First-principles data

- AlV₅ (#65): MS-B86bl volume 13.7 Å³ per atom
- MnZr₃O (#221): CHGNet 0.3.0 (machine-learned potential) volume 18.3 Å³ per atom
- ordered Hf₀.₅Zr₀.₅V₅ (#12): PBEsol volume 14.4 Å³ per atom
- CuGaW2O6 (R3): rVV10+U volume 11.2 Å³ per atom
- ordered Y₂Al₀.₅Ga₀.₅Si₂ (#12): LDA volume 19.3 Å³ per atom
- Al₆CuCa (#123): vdW-DF-cx volume 18.8 Å³ per atom
- GaRh₂CaSi (#107), pressure: 5 GPa: OFR2 volume 16.5 Å³ per atom
- D022 TiAl3 (I4/mmm): r2SCAN volume 15.6 Å³ per atom
- Li₂NaSb (#160): HSE06 volume 25.0 Å³ per atom
- Zn₂Pt₆N (#225): r2SCAN volume 14.4 Å³ per atom
- YLaSeTe (#160): MS2 volume 28.3 Å³ per atom
- Zn₂Ni₂La₄BC (#139): AM05 volume 21.0 Å³ per atom
- Al₂Zn₂MgLa (#164): PBEsol volume 19.9 Å³ per atom
- Ru₃W (#59): MACE-MPA-0 (machine-learned potential) volume 14.5 Å³ per atom
- Pb₃Au₆Nb₂Ta (#65): r²SCAN+SOC volume 20.4 Å³ per atom
- lanthanum diselenide (LaSe₂) (#12): WC volume 28.6 Å³ per atom
- V₂HfN (#129): SevenNet-l3i5 (machine-learned potential) volume 13.1 Å³ per atom
- Cd₃BeO₄ (#121): PBEsol volume 13.0 Å³ per atom
- Hf2WNi (P4/mmm): HSEsol volume 16.8 Å³ per atom
- Mo4W5 (P-3m1): HSE06 volume 15.6 Å³ per atom
- CoIrRuNb (#47), +1.6% isotropic strain within the (001) plane: HSE03+SOC volume 13.8 Å³ per atom
- ordered SnSSe₀.₅Te₀.₅ (#1): optB88-vdW volume 27.2 Å³ per atom
- Zr2Se (P63/mmc): vdW-DF3-opt1 volume 21.3 Å³ per atom; vs lab value: Zr2Se (Pnnm): volume 19.98 Å³/atom (diffraction)
- barium hafnium sulfide (BaHfS₃) (#167): PBEsol volume 23.9 Å³ per atom